DFT results

HSE predicts that Zr₆RuC (No. 2) has a calculated band gap Eg of 0.00 eV.
MACE-MPA-0 (machine-learned potential) predicts that Mo₂NiCo (No. 123) (in the unit cell of Mo₂RhCo) has a B0 of 170 GPa.
r2SCAN+rVV10 predicts that NiHf (No. 166) (remark: doubtful: it includes the strain energy of another functional's geometry) has a total energy with respect to the P31m structure of 285.8 meV/atom.
GGA-PBEsol gives Co₄ZnAl₃ (No. 123) a formation energy of -0.48 eV atom⁻¹.
GGA-PBEsol gives CuAs₂O₆ (No. 2) a ρ of 3.899 g/cm3, an average nearest-neighbor distance of 1.757 Å, a lattice parameter a of 4.861 Å, a length of lattice vector b of 5.139 Å, a lattice constant c of 5.395 Å and an avg. NN distance at the As site (5 neighbors) of 1.826 Å.
HISS+SOC predicts that K₂Al₃ (No. 139) (in the unit cell of K₂In₃) has a calculated minimum direct energy gap of 0.731 eV.
r²SCAN gives Ca₃FeNb₂O₉ (No. 164) (P = 6 GPa) a net spin moment of 0.27 μB/atom.
r²SCAN predicts that Hf₃ZrSb₂As₂ (No. 156) has a near-Fermi-level density of states (DOS, window half-width ≈ 0.4 eV) of 0.272 states/eV per atom.
HSE predicts that Np₂Ni₂In (No. 127) (remark: not the ground state) has a near-Fermi-level density of states (DOS, window half-width ≈ 0.2 eV) of 0.605 states/eV per atom, a spin polarization near the Fermi level of 30.37 % and a largest atomic spin magnetic moment of 3.555 μB.
PET-OMat-S (machine-learned potential) predicts that CuCo₅ (No. 65) has a B0 of 180 GPa.
PET-OMat-S (machine-learned potential) predicts that InGaAl₅P₇ (No. 160) has a lowest optical-branch frequency at the BZ center (negative for an imaginary mode) of 41.59 cm⁻¹.
PET-OMAD-S (machine-learned potential) predicts that Cu₁₂Zn₃Sn (No. 123) has a formation energy of -0.05 eV atom⁻¹.
r2SCAN+D3(BJ) gives tantalum pentafluoride (No. 85) (in the unit cell of VF₅) (remark: doubtful) a harmonic mean of the directional hole effective masses of 6.734 m_0.
HSE predicts that Ti₂IrCo (No. 166) has a near-Fermi-level density of states (DOS, window half-width ≈ 0.4 eV) of 0.320 states/eV per atom and a largest atomic spin magnetic moment of 1.894 μB.
HSE06+D3 predicts that C8H6Te2 (P21/c) (at 0.5 GPa) has a calculated minimum direct energy gap of 2.694 eV and a harmonic mean of the directional hole effective masses of 1.075 m_0.
GAM gives N2O (Pnma) (at 6 GPa) (remark: doubtful) a harmonic mean of the directional hole effective masses of 3.374 m_0.
rSCAN gives SrCuTeO₆ (No. 149) a near-Fermi-level density of states (DOS, window half-width ≈ 0.4 eV) of 0.294 states/eV per atom, a spin polarization near the Fermi level of 88.05 % and a largest atomic spin magnetic moment of 0.490 μB.
PBEsol+DMFT gives Ti₂GaN (No. 194) (under uniaxial strain of +2.25% in the [0001] direction) a maximum long-time d-shell magnetic moment in the paramagnetic phase of 0.073 μB, a maximum equal-time d-shell moment of 1.549 μB and a QP mass enhancement of 1.171.
MACE-MPA-0 (machine-learned potential) gives PtGeS (No. 29) a formation energy of -0.58 eV atom⁻¹.
HISS+SOC gives Ir₅Ni₃ (No. 119) (-2.4% biaxial strain in (001), no Poisson relaxation) a calculated band gap Eg of 0.00 eV.
GGA-PBEsol predicts that K3AlP2 (C2/c) has a vt (polycrystal) of 1.610 km/s and a Debye temperature (elastic) of 163.4 K.
PBEsol+SOC predicts that paramontroseite vanadium dioxide (No. 62) has a near-Fermi-level density of states (DOS, window half-width ≈ 0.4 eV) of 0.525 states/eV per atom, a largest atomic spin magnetic moment of 1.021 μB and a maximum magnitude of the site-projected orbital moment of 0.025 μB.
WC gives rhenium trioxide (No. 191) a near-Fermi-level density of states (DOS, window half-width ≈ 0.2 eV) of 0.195 states/eV per atom and a mean Fermi speed of 7.495 10⁵ m/s.
HSE06@PBE gives lithium carbodiimide (No. 139) (+1% biaxial strain in (001), no Poisson relaxation) a calculated minimum direct energy gap of 4.804 eV.
PET-OMat-S (machine-learned potential) predicts that Nb₄Ru₂NiAl₉ (No. 99) has a B0 of 144 GPa.
HSE predicts that CdZnTe2 (P-4m2) has a lattice parameter a of 4.478 Å, a lattice constant c of 6.390 Å, a ρ of 5.612 g/cm3, an average nearest-neighbor distance of 2.717 Å, a smallest first-neighbour distance of cadmium of 2.823 Å and a longest Cd bond length in the first coordination shell of 2.823 Å.
GGA-PBEsol predicts that bismuth oxyselenide (No. 71) (in the unit cell of Bi₂O₂S) has a median of the energy distribution of optical transitions of 3.783 eV.
r²SCAN gives alpha-PbO2-type SnO2 (Pbcn) (+1.2% uniaxial strain along [001]) a calculated minimum direct energy gap of 1.993 eV. Measurements on SnO2 (Pbcn) find a band gap of 3.74 eV (film, optical transmission).
HSE predicts that MgCdZn₂TeSe₃ (No. 6) has an atomic volume of 26.9 Å³ per atom.
AM05 gives Ba₅AuZn₄ (No. 123) (under uniaxial strain of -0.75% in the [100] direction) a near-Fermi-level density of states (DOS, window half-width ≈ 0.2 eV) of 0.799 states/eV per atom.
AM05 gives BeCu2SiTe4 (I-42m) an atomic volume of 24.7 Å³ per atom.
HSE predicts that delafossite YCuO₂ (No. 166) ((101̄0) biaxial strain, ε = -1.2%) has a lattice parameter a of 3.537 Å, a lattice constant c of 16.91 Å, a ρ of 5.071 g/cm3, an average nearest-neighbor distance of 1.923 Å, a smallest first-neighbour distance of oxygen of 1.810 Å and a longest O bond length in the first coordination shell of 1.810 Å. Experimentally, unstrained YCuO2 (3-layer polytype, R-3m) has a = 3.53, c = 17.13 Å (powder).